Q: What does DFT (r2SCAN) give for tetragonal In₂ScYN₄ (space group P4mm, #99) (-1% strain applied along the [001] axis)?
A: The energy relative to the unstrained cell is 0.989 meV/atom and the uniaxial stress, positive in tension is -2.403 GPa.

Q: What does DFT (r2SCAN) give for tetragonal Rb₂SCl₄IBr (space group I4mm, #107)?
A: The formation energy is -1.10 eV per atom.

Task: estimate the DFT (LDA) result for triclinic GaAlBaO₄ (space group P1, #1).
Answer: volume 14.8 Å³ per atom

Q: What does r²SCAN+D3(BJ) give for tetragonal ZnCdS₂ (space group I4̄2d, #122)?
A: The calculated band gap is 2.03 eV.

Task: estimate the DFT (PBEsol) result for cubic Rb₄HCl₃ (space group Pm3̄m, #221).
Answer: volume 33.8 Å³ per atom

Task: estimate the GW (G₀W₀@HSE06) result for rhombohedral Sn₂Os₃Nb₂ (space group R3m, #160).
Answer: calculated smallest direct gap 1.005 eV

Q: What does DFT (PBEsol) give for orthorhombic Bi₄YLa₃ (space group Cmmm, #65)?
A: The volume is 34.0 Å³ per atom.

Q: What does DFT (r2SCAN) give for monoclinic Lu₄N₂O₃ (space group C2/m, #12)?
A: The density is 9.879 g/cm³, the mean distance to the nearest neighbour is 2.186 Å, the lattice constant a is 10.91 Å, the lattice constant b is 3.318 Å, the lattice constant c is 8.504 Å and the β of the conventional cell is 122.1 °.

Q: What does PET-OMat-S (machine-learned potential) give for orthorhombic CoNb₄ (space group Fmmm, #69)?
A: The formation energy is 0.01 eV per atom.

Q: What does DFT (PBEsol) give for rhombohedral AuCa₂N (space group R3m, #160)?
A: The volume is 19.5 Å³ per atom.
When AuCa2N (Cmcm) is measured, the volume is 19.89 Å³/atom (diffraction).

Task: estimate the hybrid DFT (HSE06) result for orthorhombic tridymite (SiO₂) (space group C222₁, #20).
Answer: calculated smallest direct gap 7.408 eV
Measurements on SiO2 (P42/mnm) find an optical gap of 8.75 eV (single crystal, 290 K, optical absorption threshold).

Task: estimate the hybrid DFT (HSE06) result for AlP (space group P42/mnm) (+1.5% biaxial strain in the (100) plane, other dimensions held).
Answer: calculated band gap 2.49 eV
As measured, unstrained AlP (phase not stated) has a band gap of 2.45 eV (approximate).

Q: What does HSE06+D3 give for 2H-WS2 (space group P63/mmc)?
A: The lattice constant a is 3.144 Å, the lattice constant c is 12.58 Å, the density is 7.646 g/cm³, the mean distance to the nearest neighbour is 2.391 Å, the shortest distance from S to its first shell of neighbours is 2.391 Å and the longest distance from S to its first shell of neighbours is 2.391 Å.
When it is measured, a = 3.18 Å (tungstenite) and the density is 7.5 g/cm³ (C7).

Q: What does PBEsol+DMFT give for orthorhombic NiPtGeSi (space group Pmm2, #25)?
A: The largest lasting moment of a d shell in the paramagnet is 0.022 μB, the largest instantaneous moment of a d shell is 0.979 μB and the mass enhancement of the quasiparticles is 1.079.

Task: estimate the hybrid DFT (HSE06) result for tetragonal Ag₂Mg₂Ca (space group I4/mmm, #139) (+2% equibiaxial strain in (100)) (remark: doubtful: the k-mesh, or the interpolation on it, may be too coarse; without LO-TO splitting).
Answer: highest zone-center phonon frequency 278 cm⁻¹

Task: estimate the DFT (PBEsol) result for Al4P3As (space group R3m).
Answer: lowest optical phonon at the zone centre (negative if imaginary) 67.00 cm⁻¹, mean electronic relative permittivity 8.605, mean lattice thermal conductivity at 300 K 43.37 W/(m K), lattice thermal conductivity across the c axis at 300 K 51.25 W/(m K), mean lattice thermal conductivity at 300 K with a single isotope of each element 43.37 W/(m K) and long-wavelength refractive index (mean over directions) 2.933

Task: estimate the DFT (r2SCAN) result for Ba2Zn4AlGaGe2 (space group Amm2).
Answer: density of states within about 0.2 eV of the Fermi level 0.344 states/eV per atom

Q: What does DFT (LDA) give for CaY2SnC (space group P4/mmm)?
A: The density of states within about 0.2 eV of the Fermi level is 0.131 states/eV per atom.

Task: estimate the DFT (PBEsol) result for monoclinic VMg₅O₆ (space group C2/m, #12).
Answer: shear modulus (Hill average) 118.8 GPa, Young's modulus (Hill average) 287.4 GPa, largest spin moment on one atom 2.287 μB, Poisson's ratio (Hill average) 0.209, longitudinal speed of sound in a polycrystal 9.053 km/s and transverse speed of sound in a polycrystal 5.489 km/s

Q: What does SCAN+rVV10 give for trigonal PdNiMnO₆ (space group P312, #149)?
A: The net magnetic moment is 0.33 μB per atom.

Q: What does DFT (LDA) give for tetragonal HgMgSe₂ (space group I4̄2d, #122) (-2% strain applied along the [001] axis)?
A: The lowest optical phonon at the zone centre (negative if imaginary) is 17.29 cm⁻¹.

Task: estimate the Stillinger-Weber (force field) result for Cd4Zn3S6Se (space group R3m) (at 1 GPa).
Answer: lowest optical phonon at the zone centre (negative if imaginary) 36.58 cm⁻¹

Task: estimate the DFT (r2SCAN) result for ZnMoO4 (space group P21/c) (-1% biaxial strain in the (001) plane).
Answer: energy relative to the unstrained cell 0.193 meV/atom and mean in-plane stress, positive in tension -0.111 GPa

Task: estimate the PET-OMat-S (machine-learned potential) result for trigonal Ti₄CN₃ (space group P3̄m1, #164).
Answer: shear modulus (Hill average) 125.9 GPa, Young's modulus (Hill average) 324.4 GPa, elastic constant C11 470.8 GPa, elastic constant C12 162.9 GPa, elastic constant C13 117.4 GPa and elastic constant C33 561.5 GPa

Task: estimate the DFT (r2SCAN) result for BaMn2Sb2 (space group I4/mmm) (remark: not the ground state; doubtful: it relaxed to a cell whose proportions differ from the given one's by over 8%).
Answer: density of states within about 0.2 eV of the Fermi level 0.565 states/eV per atom, spin polarisation near the Fermi level -41.55 % and largest spin moment on one atom 4.422 μB
When it is measured, the ordered moment is 3.83 μB (tetragonal ThCr2Si2-type, single crystal, for Mn, 6 K, single-crystal neutron diffraction).

Q: What does DFT (r2SCAN) give for monoclinic Au₂RbCs₃HCl (space group Pm, #6)?
A: The formation energy is -0.75 eV per atom.

Q: What does DFT (LDA) give for hexagonal BN (space group P6̄m2, #187) (-4.5% strain applied along the [11̄00] axis)?
A: The energy relative to the unstrained cell is 49.83 meV/atom and the uniaxial stress, positive in tension is -41.28 GPa.

Q: What does DFT (PBEsol) give for tetragonal SrCsH₂F (space group P4/mmm, #123)?
A: The mean electron effective mass is 0.43 electron masses.

Task: estimate the hybrid DFT (HSE06) result for monoclinic B₃AlN₂As₂ (space group Cm, #8).
Answer: volume 10.9 Å³ per atom

Q: What does rVV10 give for orthorhombic ZnCdMg₂O₄ (space group Pmmm, #47)?
A: The bulk modulus is 147 GPa.

Q: What does TM give for cubic AgCu (space group Fd3̄m, #227) (using the PdAg cell parameters)?
A: The calculated band gap is 0.00 eV.

Q: What does DFT (PBEsol) give for hexagonal Mn₃Ge (-2.25% strain applied along the [0001] axis)?
A: The volume is 11.4 Å³ per atom.